compound  space group  system  experimental value  theory  remark  result
MgCdZn2Se4  Pm  -  -  MACE-MPA-0+D3(BJ) (machine-learned potential)  -  modulus of rigidity (Hill average) 18.12 GPa; Hill-averaged Young's modulus 48.84 GPa
monoclinic GeSi2N4  Pm  uniaxial strain ∥ [100]: -3%  -  SevenNet-0+D3(BJ) (machine-learned potential)  -  V/N 10.9 Å3/atom
cubic Na3SbO3  I-43m  at a pressure of 3 GPa  -  MACE-MPA-0 (machine-learned potential)  -  V/N 14.9 Å3/atom
rock-salt LaP  Fm-3m  -  -  r2SCAN  doubtful: the k-mesh, or the interpolation on it, may be too coarse  density of electronic states g(E) within roughly 0.2 eV on either side of the Fermi level 0.064 states/eV per atom
orthorhombic BC2As  Pmm2  biaxially strained by -1% in the (100) plane  -  PBEsol  -  frequency of the lowest Γ-point optical mode (negative values denote imaginary frequencies) 328.4 cm-1
tetragonal Ga2S2Te  I41md  -  -  r2SCAN+D3(BJ)  -  CBM effective mass 0.40 m_e
Ta6CN2  P312  +0.8% biaxial strain in the (10-10) plane  -  PET-OMAD-S (machine-learned potential)  -  V/N 13.4 Å3/atom
tetragonal K2BrI  P4/mmm  -  -  HSE06  -  theoretical energy band gap 5.16 eV
ZrSi2O6  C222  +2% uniaxial strain along [100]  -  PBE  -  E_strained − E_unstrained 2.020 meV atom⁻¹; longitudinal stress in uniaxial tension (+) or compression (−) 1.983 GPa
orthorhombic ZrTiSi2  Pmn21  -  -  vdW-DF-C09  -  V/N 16.1 Å3/atom
spinel FeCr2S4  Fd-3m  biaxially strained by -1.5% in the (001) plane  unstrained FeCr2S4 (Fd-3m): volume = 17.85 Å³/atom (diffraction)  PET-OMat-S (machine-learned potential)  not the ground state  V/N 17.4 Å3/atom
orthorhombic Ti2CdPb  Imma  -  -  PBE  -  density of electronic states g(E) within roughly 0.4 eV on either side of the Fermi level 0.931 states/eV per atom; ΔE vs. Pmmm order -6.060 meV atom⁻¹
InGa3AlSb5  R3m  -2% biaxial strain in the (0001) plane  -  PET-OMAD-S+D3(BJ) (machine-learned potential)  -  E_strained − E_unstrained 7.757 meV atom⁻¹; mean in-plane normal stress in the tension-positive convention -2.203 GPa
FeCo7  P4/mmm  -  -  r2SCAN  -  density of electronic states g(E) within roughly 0.2 eV on either side of the Fermi level 0.668 states/eV per atom; electron spin polarization in an energy window around EF -64.03 %; largest local magnetic moment (spin contribution) 2.814 μB
tetragonal PdCoB2  I-4m2  -  -  PET-OMat-S (machine-learned potential)  -  bulk modulus B 234 GPa
CsCl-type SiRu  Pm-3m  -  SiRu (phase not stated): formation enthalpy = -67 kJ/mol (298 K)  rev-vdW-DF2  -  E_f -0.59 eV per atom